DFT results

| crystal | symmetry | system | theory | remark | result | lab value |
|---|---|---|---|---|---|---|
| PtPd₃ | #187 | - | LDA (VWN) | - | density of states N(E) averaged over approximately EF ± 0.2 eV 2.081 states/eV per atom; mean magnitude of the group velocity on the Fermi surface 2.519 10⁵ m/s | - |
| ZrAl3-type Pd₃In | - | - | HSEsol+SOC | - | density of states N(E) averaged over approximately EF ± 0.2 eV 0.138 states/eV per atom | - |
| Cr3Ge | Pm-3n | -3% biaxial strain in the (111) plane | PBEsol | - | density of states N(E) averaged over approximately EF ± 0.2 eV 0.721 states/eV per atom; energy difference ΔE with respect to the unstrained lattice 32.84 meV/atom; direction-averaged in-plane stress σip (positive for tension) -15.86 GPa | - |
| AlZrZn₂ | #38 | - | BEEF-vdW | - | density of states N(E) averaged over approximately EF ± 0.2 eV 0.584 states/eV per atom; mean magnitude of the group velocity on the Fermi surface 4.425 10⁵ m/s | - |
| Co₂AlSi | #225 | +1.6% biaxial strain in the (110) plane | LDA | - | density of states N(E) averaged over approximately EF ± 0.2 eV 0.608 states/eV per atom; mean magnitude of the group velocity on the Fermi surface 3.376 10⁵ m/s; DOS spin polarization near EF 1.29 %; largest atomic spin magnetic moment 0.461 μ_B; energy difference ΔE with respect to the unstrained lattice 6.694 meV/atom; direction-averaged in-plane stress σip (positive for tension) 6.167 GPa | - |
| L12 AgCu₃ | #221 | - | PBEsol | doubtful | density of states N(E) averaged over approximately EF ± 0.2 eV 0.334 states/eV per atom; mean magnitude of the group velocity on the Fermi surface 8.859 10⁵ m/s | - |
| WMo3Ru4 | P-6m2 | - | OFR2 | - | density of states N(E) averaged over approximately EF ± 0.2 eV 0.872 states/eV per atom | - |
| Ni₂B | #194 | on the lattice of Pt2B | LDA | - | density of states N(E) averaged over approximately EF ± 0.2 eV 0.659 states/eV per atom | - |
| Ti₂VSi₂ | #127 | - | HSE06 | - | density of states N(E) averaged over approximately EF ± 0.2 eV 0.349 states/eV per atom | - |
| AuGeBi | #156 | - | PBEsol | - | density of states N(E) averaged over approximately EF ± 0.2 eV 0.450 states/eV per atom; mean magnitude of the group velocity on the Fermi surface 10.33 10⁵ m/s | - |
| BaSrCu₃O₅ | #38 | -1% biaxial strain in the (001) plane | r2SCAN | - | density of states N(E) averaged over approximately EF ± 0.2 eV 0.319 states/eV per atom; energy difference ΔE with respect to the unstrained lattice 1.438 meV/atom; direction-averaged in-plane stress σip (positive for tension) -1.584 GPa | - |
| RuIr₂Si₂ | #164 | - | LDA | - | density of states N(E) averaged over approximately EF ± 0.2 eV 0.535 states/eV per atom | - |
| Ta₂AgCu₅ | #123 | - | BEEF-vdW | - | density of states N(E) averaged over approximately EF ± 0.2 eV 0.380 states/eV per atom | - |
| ZnCd3O4 | Pmmm | - | AM05 | - | density of states N(E) averaged over approximately EF ± 0.2 eV 0.117 states/eV per atom | - |
| ZrReS₄ | #8 | - | r2SCAN | - | density of states N(E) averaged over approximately EF ± 0.2 eV 0.248 states/eV per atom | - |
| Pd₅SnSe₂ | #139 | +1.5% biaxial strain in the (001) plane | rev-vdW-DF2 | - | density of states N(E) averaged over approximately EF ± 0.2 eV 0.474 states/eV per atom | - |
| NiPTe | #156 | - | r2SCAN+rVV10 | - | density of states N(E) averaged over approximately EF ± 0.2 eV 0.369 states/eV per atom; mean magnitude of the group velocity on the Fermi surface 7.819 10⁵ m/s | - |
| L12 Ni₃Co | #221 | +2.4% biaxial strain in the (001) plane, other dimensions held | PBEsol | - | density of states N(E) averaged over approximately EF ± 0.2 eV 1.593 states/eV per atom; mean magnitude of the group velocity on the Fermi surface 2.109 10⁵ m/s; DOS spin polarization near EF -79.93 %; largest atomic spin magnetic moment 1.751 μ_B; energy difference ΔE with respect to the unstrained lattice 18.37 meV/atom; direction-averaged in-plane stress σip (positive for tension) 10.77 GPa | unstrained Ni3Co (alloy, Fm-3m): ordered moment = 1.9 μB (for Co, neutron diffuse scattering) |
| Ni₃Sn | #139 | -2% biaxial strain in the (110) plane | r2SCAN+rVV10 | - | density of states N(E) averaged over approximately EF ± 0.2 eV 0.600 states/eV per atom; mean magnitude of the group velocity on the Fermi surface 4.309 10⁵ m/s; energy difference ΔE with respect to the unstrained lattice 9.277 meV/atom; direction-averaged in-plane stress σip (positive for tension) -5.695 GPa | - |
| Ba₂CuO₃ | #71 | +1.5% biaxial strain in the (001) plane, other dimensions held | PBEsol | - | density of states N(E) averaged over approximately EF ± 0.2 eV 0.117 states/eV per atom; energy difference ΔE with respect to the unstrained lattice 4.530 meV/atom; direction-averaged in-plane stress σip (positive for tension) 2.805 GPa | - |
| SrAu₅ | #191 | on the lattice of SrPt5 | SCAN | - | density of states N(E) averaged over approximately EF ± 0.2 eV 0.357 states/eV per atom | - |
| SrMgCu2Ge2 | P-3m1 | on the lattice of SrMgZn2Ge2 | PBEsol+D3 | - | density of states N(E) averaged over approximately EF ± 0.2 eV 0.485 states/eV per atom | - |
| Nb₃Te₂ | #139 | +2% biaxial strain in the (001) plane | rVV10 | - | density of states N(E) averaged over approximately EF ± 0.2 eV 0.595 states/eV per atom; direction-averaged in-plane stress σip (positive for tension) 4.438 GPa | - |
| Co2PdPt5 | I4/mmm | +1.2% uniaxial strain along [001] | PBEsol | - | density of states N(E) averaged over approximately EF ± 0.2 eV 1.377 states/eV per atom; DOS spin polarization near EF -46.97 %; largest atomic spin magnetic moment 1.949 μ_B; uniaxial normal stress (compression negative) 2.601 GPa | - |